## Fe5O6 (P1)
r²SCAN+U+rVV10 results
magnetization M: 0.00 μB/atom

## Ac2TeS2 (P-3m1), bromine at the sulfur position (BrS)
a hydrogen-like model (on r²SCAN+rVV10's band mass) results
remark: a hydrogen-like estimate
Br donor level below the conduction band minimum (HSE06): 0.04 eV
deepest defect level from the nearest band edge (HSE06): 0.04 eV

## monoclinic copper germanium sulfide
r²SCAN+rVV10 results
magnetization M: 0.00 μB/atom

## PbBi2O4 (I4/mmm)
optB86b-vdW results
calculated VBM–CBM gap: 0.10 eV

## Sc2TeO6 (P42/mnm), ion: Cu, by: interstitial, directions: 1
HSE06 (on a learned potential's structures, which DFT didn't relax again where its forces were small, with any size correction from that potential's own relaxations, and in HSE06's lattice) results
lowest barrier to long-range interstitial Cu migration with the HSE06 hybrid functional: 1.01 eV

## ordered Cd0.25Zn0.75O (P6_3mc), (11-20) surface
r2SCAN meta-GGA results
γ_surf: 1.03 J m-2

## Sc3GaO6 (Ia-3)
r2SCAN meta-GGA results
cell volume per atom: 11.4 Å³/atom

## NaAlTe2 (Pna2_1), (100) surface, against: water
r²SCAN+rVV10 results
ionization potential (semilocal DFT): 6.05 eV
electron affinity (semilocal DFT): 3.30 eV

## GaTi36O18 (P3m1)
LDA, for its lowest face results
surface energy γ: 0.48 J m-2
electron work function: 5.08 eV

## InPa3O8 (R-3m)
r²SCAN+rVV10 results
incompressibility: 108 GPa

## Zn2InSbN4 (Pmn2_1)
r²SCAN+rVV10 results
cell volume per atom: 13.4 Å³/atom

## Ni12Ga4N3 (Im-3m)
r2SCAN meta-GGA results
crystallographic density Dx: 8.43 g/cm³
E_coh: 4.47 eV atom⁻¹
DOS(EF): 0.34 per eV per atom

## tetragonal inverse spinel magnesium orthostannate
the study of doping limits (r²SCAN, against HSE06's band edges) results
Fermi-level limit for hole doping, measured upward from the top of the valence band: 1.84 eV
CBM energy minus n-type Fermi-level pinning energy: 0.11 eV

## HgTiO3 (R-3c)
HSE06 hybrid DFT results
calculated VBM–CBM gap: 2.86 eV

## In8SeS5Cl6 (Cm)
r²SCAN+rVV10 results
incompressibility: 22 GPa

## Cd3In3As2PSe3 (Pmm2)
r2SCAN meta-GGA results
shear modulus G: 22 GPa
Young's modulus (Y): 58 GPa

## CuMgHgAlTe4 (I-4), (110) surface
r2SCAN meta-GGA results
γ_surf: 0.32 J m-2

## iron(II) oxide (FeO) (I4/mmm)
r²SCAN+U+rVV10 results
crystallographic density Dx: 5.82 g/cm³
decomposition energy ΔEd (compound minus competing phases): 20 meV atom⁻¹
measured: FeO (Fm-3m): density = 6 g/cm³ (300 K)

## SbAs2I9 (P3), germanium at the arsenic position (GeAs)
the study of a defect (r²SCAN+rVV10, along one configuration coordinate) results
width of the acceptor-related luminescence band at room temperature: 0.32 eV
HR factor of the defect: 20.5

## CsCuHfSe3 (Cmcm)
an optimally tuned hybrid with spin-orbit coupling results
calculated VBM–CBM gap: 1.49 eV
measured: band gap = 1.2 eV (powder, diffuse reflectance)

## UPtGe (R3m)
r2SCAN meta-GGA results
formation energy per atom: -0.68 eV atom⁻¹

## Mg2SnSiP4 (I-4), aluminum at the silicon position (AlSi)
the study of a defect in HSE06 (with r²SCAN+rVV10's lattice and size correction) results
HSE06 donor charge transition level below the conduction band minimum: 1.92 eV
HSE06 defect acceptor level above the VBM: 0.41 eV
deepest defect level from the nearest band edge (HSE06): 0.41 eV

## ScInAl2O6 (P2_1/m), (100) surface
r2SCAN meta-GGA results
ionization potential: 6.93 eV

## ThNH (R-3m), neutral N vacancy, N-rich
r²SCANh results
defect formation enthalpy ΔHf: 4.31 eV

## TiFeCoAl (F-43m)
r²SCAN+rVV10 results
magnetization M: 0.00 μB/atom

## K6Si2H5S4F (P1)
HSE06 hybrid DFT results
formation energy per atom: -0.99 eV atom⁻¹

## Nb5SbSe3 (Cm), (10-1) surface
r2SCAN meta-GGA results
remark: on the second side of (10−1), next to Nb
energy barrier for dissociating gaseous H2 on the surface (r²SCAN): 0.06 eV
r2SCAN activation energy for dissociation of adsorbed H2: 0.42 eV
r2SCAN transition-state energy for H2 dissociation: 0.06 eV
E_ads(dissociated H2, adjacent fragments, r2SCAN): 0.04 eV

## CsNaSe (P4/nmm)
r²SCAN+rVV10 results
Wulff-shape surface energy Σγ_hkl A_hkl/ΣA_hkl: 0.32 J m-2
area fraction of the dominant facet family in the Wulff shape: 41 %
Wulff shape flatness: 1.81
elongation of the equilibrium crystal shape: 1
sphericity of the Wulff shape: 0.88
formation energy of a 5 nm nanoparticle: -1.249 eV atom⁻¹

## Ca2ThMoO4(AsO4)(PO4) (I41md)
r2SCAN meta-GGA results
crystallographic density Dx: 4.73 g/cm³
decomposition energy ΔEd (compound minus competing phases): 20 meV atom⁻¹
E_coh: 5.91 eV atom⁻¹

## HfReO4(AsO4) (P2_1/m)
r²SCAN+rVV10 results
formation energy per atom: -2.16 eV atom⁻¹

## ScIn3O6 (Ia-3)
HSE06 hybrid DFT results
calculated minimum direct energy gap: 3.60 eV
calculated electronic band gap Eg with SOC included: 3.49 eV

## AlSb2 (Cmc2_1)
r²SCAN+rVV10 results
formation energy per atom: -0.08 eV atom⁻¹